First-principles data

According to PET-OMAD-S (machine-learned potential), AgCu (#123) (ε_[001] = -1.5%, uniaxial) has an average volume per atom of 14 A^3/atom.
According to PBE+U, Cs2Li3FeO4 (#72) has an average volume per atom of 16 A^3/atom.
At the PBE level, HfZrNi2Sn2 (R3m) (-1% uniaxial strain along [0001]) shows an average volume per atom of 19 A^3/atom.
At the MACE-MPA-0 (machine-learned potential) level, Ni3Pt (#187) shows an average volume per atom of 12 A^3/atom.
At the PBE level, CdSnO3 (#8) shows an average volume per atom of 13 A^3/atom.
At the PBE level, Ni4Cd2Si7 (#12) shows an average volume per atom of 15 A^3/atom.
According to SevenNet-l3i5 (machine-learned potential), Fe2W Laves phase has an average volume per atom of 12 A^3/atom.
At the r²SCAN level, C40 CrSi2 shows an average volume per atom of 12 A^3/atom. When it is measured, the volume is 12.02 Å³/atom (diffraction).
At the PBEsol level, Pb3Mo2O7 (#139) shows an average volume per atom of 14 A^3/atom.
At the PBE level, PrNiGe (#62) shows an average volume per atom of 20 A^3/atom.
At the r²SCAN level, Hf2Zr3Ti3Si8 (Pmm2) (at 6 GPa) shows an average volume per atom of 16 A^3/atom.
At the PBEsol level, CdZn2O3 (#8) shows an average volume per atom of 13 A^3/atom.
According to PBEsol, AlGa2N3 (Cc) has an average volume per atom of 11 A^3/atom.
According to r²SCAN, calcite-type InBO3 ((10-10) biaxial strain, ε = -4.5%) has an average volume per atom of 10 A^3/atom. In experiments on unstrained InBO3 (R-3c), the volume is 10.36 Å³/atom (296 K, diffraction).
According to PBE, Y2PtSnO6 (#148) has an average volume per atom of 14 A^3/atom.
At the PBEsol level, Co3NiGeSi3 (#6) shows an average volume per atom of 12 A^3/atom.
According to PET-MAD-S 1.6 (machine-learned potential), Pb4TeSe3 (#221) has an average volume per atom of 31 A^3/atom.
At the PBEsol level, GaAlP2 (#31) ((001) biaxial strain, ε = +3%) shows an average volume per atom of 21 A^3/atom.
At the PBEsol level, MoB (#141) shows an average volume per atom of 10 A^3/atom. As measured, MoB (I41/amd) has a volume of 10.23 Å³/atom (diffraction).
At the PET-OMat-S (machine-learned potential) level, tetragonal PbTiO3 (#99) (remark: doubtful: it relaxed to a cell whose proportions differ from the given one's by over 8%) shows an average volume per atom of 14 A^3/atom. In the lab, it shows a volume of 12.67 Å³/atom (158 K, diffraction).
According to GFN1-xTB (tight binding), CuPt-ordered GaAlAs2 (#160) has an average volume per atom of 23 A^3/atom.
According to WC, Nb2O5 (#65) (ε_[100] = +1.2%, uniaxial) has an average volume per atom of 14 A^3/atom. Experiment gives unstrained Nb2O5 (C2/c) a volume of 11.91 Å³/atom (diffraction).
At the PBEsol level, WMo2Si6 (#21) shows an average volume per atom of 13 A^3/atom.
At the PET-OMat-S (machine-learned potential) level, Hg8S4Te3Se (P3m1) shows an average volume per atom of 31 A^3/atom.